| Compound | Space group | Case | Functional | Remark | Formation enthalpy [eV atom⁻¹] | lab value |
|---|---|---|---|---|---|---|
| ReNa2I3Br3 | - | isolated sheet | MACE-MPA-0 (machine-learned potential) | - | -0.86 | - |
| TaNbN2 | P-6m2 | - | r²SCAN+SOC | doubtful: it includes the strain energy of another functional's geometry | -1.27 | - |
| NaCl-type caesium iodide | - | - | DFT (r2SCAN) | doubtful: it includes the strain energy of another functional's geometry | -1.91 | CsI (Pm-3m): formation enthalpy = -83.9 kcal/mol, or -1.82 eV/atom (298 K) |
| Si3CGe2 | P3m1 | - | DFT (r2SCAN) | - | 0.36 | - |
| Sn5SiGe6 | P31m | - | DFT-LDA | - | 0.05 | - |
| In3P2As | Cm | - | MACE-MPA-0 (machine-learned potential) | - | -0.23 | - |
| Sn3Rb2CsI9 | P-3m1 | - | PET-OMAD-S (machine-learned potential) | - | -1.03 | - |
| IrLaGe3 | I4mm | - | DFT (r2SCAN) | - | -0.77 | - |
| Ga2TeSe | P3m1 | - | DFT-LDA | doubtful: it includes the strain energy of another functional's geometry | -0.41 | - |
| GaIn2S3 | - | isolated sheet | DFT (PBEsol) | doubtful: it includes the strain energy of another functional's geometry | -0.54 | - |
| Ge7Si | C2/m | - | PBE+D3 | doubtful: it includes the strain energy of another functional's geometry | 0.02 | - |
| titanium monosilicide (TiSi) | Cmmm | - | DFT (PBE) | doubtful: it includes the strain energy of another functional's geometry | -0.52 | TiSi (Pnma): formation enthalpy = -145 kJ/mol (direct reaction calorimetry) |
| Ti2Te2P | R-3m | isolated sheet, 1-layer | DFT-LDA | doubtful: it includes the strain energy of another functional's geometry | -0.94 | - |
| B2Te5 | I4/m | - | PET-OMAD-S+D3(BJ) (machine-learned potential) | - | 0.24 | - |
| CuAu4 | C2/m | - | PET-OMAD-S (machine-learned potential) | - | -0.01 | - |
| Mg3BrCl5 | - | isolated sheet | r²SCAN+D3(BJ) | doubtful: it includes the strain energy of another functional's geometry | -2.12 | - |
| TiZr3Hf2C2N4 | Amm2 | - | DFT (PBE) | - | -1.49 | - |
| diplatinum silicide (Pt2Si) | P-62m | - | DFT (PBEsol) | - | -0.67 | Pt2Si (I4/mmm): formation enthalpy = -190 kJ/mol (298.15 K, calorimetry) |
| Nb4TaVC2N4 | Cm | - | DFT (PBEsol) | - | -0.99 | - |
| Mo3WSe2Te6 | Pm | - | rev-vdW-DF2 | - | -0.31 | - |
| AlB3N2P2 | P21/m | - | PET-MAD-S 1.6+D3(BJ) (machine-learned potential) | - | -0.36 | - |
| Sn3Si2C4Ge | P1 | - | DFT (r2SCAN) | doubtful: it includes the strain energy of another functional's geometry | 0.44 | - |
| BiSbSTe2 | R3m | - | PBE+D3(BJ) | - | -0.21 | - |
| Nb2LiNaO6 | R3 | - | optB88-vdW | doubtful: it includes the strain energy of another functional's geometry | -2.86 | - |
| InSbTe3 | R3m | - | optB88-vdW | doubtful: it includes the strain energy of another functional's geometry | -0.17 | - |
| NiTc3 | Pm-3m | - | MACE-MPA-0 (machine-learned potential) | - | 0.01 | - |
| VMo2TiTe8 | Pm | isolated sheet, 1-layer | PBE+D3(BJ) | - | -0.26 | - |
| ZrO2 | Pca21 | - | AM05 | doubtful: it includes the strain energy of another functional's geometry | -3.47 | ZrO2 (phase not stated): formation enthalpy = -259 kcal/mol (298 K) |
| CuSrBaO3 | C2/m | - | DFT (PBE) | - | -2.01 | - |
| strontium metaplumbate (SrPbO3) | Cmcm | - | MACE-MPA-0 (machine-learned potential) | - | -1.87 | SrPbO3 (Pnma): formation enthalpy = -949.4 kJ/mol (powder, 298.15 K, isoperibol solution calorimetry in 6M HCl) |
| chalcopyrite cadmium silicon diarsenide | I-42d | - | PET-MAD-S 1.6 (machine-learned potential) | - | -0.20 | formation enthalpy = -74.5 kJ/mol |
| HgCd2Mg2SSe4 | Pm | - | PET-OMAD-S (machine-learned potential) | - | -0.77 | - |